AuBiO2 [P3m1] was studied in MACE-MPA-0 (machine-learned potential) (remark: doubtful: it relaxed to a cell whose proportions differ from the given one's by over 8%), where its formation energy per atom equals -0.49 eV atom⁻¹. AuAg$_2$Sb$_3$ [Amm2] was studied in PET-OMat-S (machine-learned potential), where its formation energy per atom equals 0.15 eV atom⁻¹. Within PBE+D3(BJ), AuI [P4$_2$/ncm] (+4.5% biaxial strain in the (001) plane) is found to have a lattice strain perpendicular to the (001) planes of -4.833 %. Within PBEsol, Ru$_5$Co$_3$Al$_8$ [Pmmm] (+3.38% shear strain between [010] and [001]) is found to have a ⟨d$_{NN}$⟩ of 2.491 angstrom, a shortest bond length from Ru to its first coordination sphere of 2.516 angstrom and a first-shell Ru bond distance (max.) of 2.962 angstrom. Within PBE+D3(BJ), ZrPCl [P3m1] (-0.8% biaxial strain in the (0001) plane) is found to have a strain-induced change in total energy of 1.262 meV atom⁻¹ and an average in-plane stress (tensile positive) of -1.022 GPa. Within HSE06@PBE, LiSbTe2 [R-3m] (-1% biaxial strain in the (0001) plane) is found to have a calculated lowest direct bandgap of 1.183 eV. Au$_6$GaSi$_2$ [P$\bar{6}$2m] was studied in PET-OMat-S (machine-learned potential), where its elastic modulus C$_{11}$ equals 118.4 GPa, its elastic modulus C$_{12}$ equals 119.7 GPa, its elastic modulus C$_{13}$ equals 104.7 GPa, its elastic modulus C$_{33}$ equals 136.3 GPa and its elastic modulus C$_{44}$ equals 0.60 GPa. In experiments on Cs2AgInBr6 (cubic double perovskite, Fm-3m) at ambient pressure, a = 11 Å (powder, XRD). cubic double perovskite Cs$_2$AgInBr$_6$ (at 6 GPa) was studied in PBEsol, where its lattice constant a equals 10.41 angstrom, its crystal density equals 5.695 g cm⁻³, its ⟨d$_{NN}$⟩ equals 2.815 angstrom, its shortest bond length from Cs to its first coordination sphere equals 3.681 angstrom, its first-shell Cs bond distance (max.) equals 3.681 angstrom and its volume strain ε$_V$ equals -13.19 %. A 2D form of ordered W$_{0.5}$Mo$_{0.5}$Se$_2$ (+2% biaxial strain in its plane) was studied in PBE, where its lowest zone-centre optic mode frequency (negative when imaginary) equals 95.86 cm-1. Cu2GaBS4 [I-4] was studied in PBEsol, where its calculated E$_g$ equals 1.57 eV. In the lab, Ag (P63/mmc) shows a volume of 18.04 Å³/atom (diffraction). Within PBEsol, 4H-Ag [P6$_3$/mmc] (started as P63/mmc) is found to have a volume of 16.6 Å3/atom. Within rev-vdW-DF2, WMoTe4 [P-6m2] is found to have a volume of 25.4 Å3/atom. SnSi$_5$C$_6$ [P3m1] (+2.4% uniaxial strain along [0001]) was studied in GFN1-xTB (tight binding), where its calculated lowest direct bandgap equals 2.559 eV. Within GLLB-SC, GeSi$_2$O$_6$ [C222] (on the lattice of SnSi2O6) (remark: doubtful) is found to have a m$_h$* (harmonic average over directions) of 4.090 m0. SiGa [F$\bar{4}$3m] was studied in LDA, where its crystal density equals 3.849 g cm⁻³, its ⟨d$_{NN}$⟩ equals 2.393 angstrom, its lattice constant a equals 5.526 angstrom and its shortest Ga–X distance (X any atom) equals 2.393 angstrom. Within SevenNet-l3i5+D3(BJ) (machine-learned potential), Hf$_2$ZrTiO$_8$ [I$\bar{4}$2m] is found to have a volume of 11.0 Å3/atom. In the lab, LiPt7 (Fm-3m) shows a volume of 14.41 Å³/atom (diffraction). LiPt$_7$ [Fm$\bar{3}$m] was studied in MACE-MPA-0 (machine-learned potential), where its volume equals 15.1 Å3/atom. Cu$_2$InGaO$_4$ [P$\bar{3}$m1] was studied in WC (remark: doubtful), where its m$_h$* (harmonic average over directions) equals 2.957 m0. ordered Mg$_{0.75}$Zn$_{0.25}$S [C2/m] (+2.4% biaxial strain in the (010) plane, other dimensions held) was studied in r²SCAN, where its ⟨d$_{NN}$⟩ equals 2.593 angstrom, its shortest bond length from Zn to its first coordination sphere equals 2.573 angstrom and its first-shell Zn bond distance (max.) equals 2.645 angstrom. Within r2SCAN+D3(BJ), W$_2$MoReS$_8$ [P$\bar{6}$m2] (+1.5% shear strain between [1-100] and [11-20]) is found to have a ⟨d$_{NN}$⟩ of 2.395 angstrom, a shortest bond length from Mo to its first coordination sphere of 2.397 angstrom and a first-shell Mo bond distance (max.) of 2.409 angstrom. Ba2LaIrO6 [R-3] (+2.4% biaxial strain in the (0001) plane) was studied in PBE, where its net spin moment equals 0.20 Bohr magnetons per atom. Within PBEsol, pyrite-type NiS2 [Pa-3] is found to have a mean density of states in a window of roughly ±0.4 eV centred on E$_F$ of 0.729 states/eV per atom. ordered Mg$_{0.25}$Zn$_{0.75}$O [Pm] (+1.5% biaxial strain in the (010) plane, other dimensions held) was studied in rigid-ion Morse (force field), where its strain-induced change in total energy equals 5.123 meV atom⁻¹ and its average in-plane stress (tensile positive) equals 4.499 GPa. Within PBEsol, Mg$_2$InGa$_3$O$_8$ [R$\bar{3}$m] (-0.8% biaxial strain in the (0001) plane) is found to have an electron effective mass m* of 0.27 m0. ordered Sn$_{0.375}$Si$_{0.125}$Ge$_{0.5}$ [P$\bar{4}$3m] was studied in PBEsol, where its lattice constant a equals 5.963 angstrom, its crystal density equals 5.283 g cm⁻³, its ⟨d$_{NN}$⟩ equals 2.517 angstrom, its shortest bond length from Si to its first coordination sphere equals 2.449 angstrom and its first-shell Si bond distance (max.) equals 2.449 angstrom. Ta$_2$NbN$_3$ [P3] (-2.4% uniaxial strain along [11-20]) was studied in SevenNet-0 (machine-learned potential), where its volume equals 11.5 Å3/atom. Within PET-OMat-S (machine-learned potential), Ni$_2$AgSn [Fm$\bar{3}$m] (+2.4% biaxial strain in the (110) plane) is found to have a strain-induced change in total energy of 9.768 meV atom⁻¹ and an average in-plane stress (tensile positive) of 4.146 GPa. antifluorite Li$_2$Se was studied in SevenNet-l3i5 (machine-learned potential), where its lowest zone-centre optic mode frequency (negative when imaginary) equals 256.3 cm-1. Within PBEsol, GaIn2As3 [Cmcm] is found to have a mean density of states in a window of roughly ±0.4 eV centred on E$_F$ of 0.488 states/eV per atom. Within GFN1-xTB (tight binding), HfTi3O8 [Cm] (-0.5% biaxial strain in the (100) plane) is found to have a strain-induced change in total energy of 0.302 meV atom⁻¹ and an average in-plane stress (tensile positive) of -0.870 GPa. Li$_6$CoPb$_2$ [P$\bar{6}$2m] was studied in PET-OMat-S (machine-learned potential), where its elastic modulus C$_{44}$ equals 4.19 GPa and its VRH Poisson's ratio equals 0.312. Within PBE, Ti4V2CN [P-3m1] (on the lattice of Ti4Al2CN) is found to have a mean density of states in a window of roughly ±0.2 eV centred on E$_F$ of 1.211 states/eV per atom.